Calculated properties

| Formula | Symmetry | Case | Theory | Remark | Volume [Å³ per atom] | lab value |
|---|---|---|---|---|---|---|
| tetragonal Cu2EuSi2 | I4/mmm | - | PET-OMat-S (machine-learned potential) | - | 16.7 | - |
| monoclinic Cr2PdTe4 | C2/m | - | PET-OMat-S (machine-learned potential) | not the ground state | 24.0 | - |
| C4H12Al2B12Cl12 | P21/c | at 1 GPa | r2SCAN+D3(BJ) | - | 14.1 | C4H12Al2B12Cl12 (P21/c) at ambient pressure: volume = 15.47 Å³/atom (100 K, diffraction) |
| monoclinic In6S2Te7 | C2/m | - | LDA | doubtful: it relaxed to a cell whose proportions differ from the given one's by over 8% | 27.6 | - |
| GaAl4AsSb4 | Imm2 | at 2 GPa | r2SCAN | - | 27.2 | - |
| tetragonal WMo3Ta4 | P4/mmm | - | PBEsol | - | 16.4 | - |
| Hf2TiIrO8 | C2/m | - | PBEsol | - | 11.5 | - |
| monoclinic Pb8S5SeTe2 | P2/m | under uniaxial strain of +1.5% in the [001] direction | PET-MAD-S 1.6 (machine-learned potential) | - | 29.3 | - |
| cubic LuPo | Fm-3m | - | PBEsol | - | 29.1 | volume = 29.20 Å³/atom (diffraction) |
| triclinic C20H14F4O4 | P-1 | pressure: 1 GPa | r2SCAN+D3(BJ) | - | 9.2 | C20H14F4O4 (P-1) at ambient pressure: volume = 10.13 Å³/atom (203 K, diffraction) |
| tetragonal Pd8Mn | I4/mmm | (110) biaxial strain, ε = -1% | HSE06 | - | 14.9 | - |
| rhombohedral Ga3In2P2Sb3 | R3m | - | PET-MAD-S 1.6 (machine-learned potential) | - | 27.6 | - |